Q: What does PET-OMat-S (machine-learned potential) give for Pb3Hg2S4Se [I-4m2, tetragonal]?
A: The E_f is -0.28 eV atom⁻¹.

Q: What does SevenNet-0 (machine-learned potential) give for Li2USe3 [C2/m, monoclinic]?
A: The B0 is 37 GPa.

Q: What does r2SCAN+D3(BJ) give for C4H8I4Sn [P-421c, tetragonal] (at 1.5 GPa)?
A: The cell volume per atom is 16.9 Å³ per atom.
Experiment gives C4H8I4Sn (P-421c) at ambient pressure a volume of 19.25 Å³/atom (298 K, diffraction).

Task: estimate the r2SCAN result for MgAl2SiO6 [R-3, rhombohedral].
Answer: cell volume per atom 8.9 Å³ per atom

Q: What does vdW-DF give for Cd2ZnS2Se [Imm2, orthorhombic]?
A: The hole effective mass (harmonic mean over directions) is 0.297 m_e.

Q: What does vdW-DF2 give for MgFePd6 [Cmmm]?
A: The total magnetic moment per atom is 0.53 μB/atom.

Task: estimate the BLYP result for Ti3Ag [Pm-3m, cubic].
Answer: cell volume per atom 17.8 Å³ per atom
When Ti3Ag (P4/mmm) is measured, the volume is 17.31 Å³/atom (diffraction).

Q: What does PET-MAD-S 1.6 (machine-learned potential) give for CaAu4P2 [Cmmm]?
A: The softest optical mode frequency at q = 0 (negative if unstable) is 43.01 1/cm.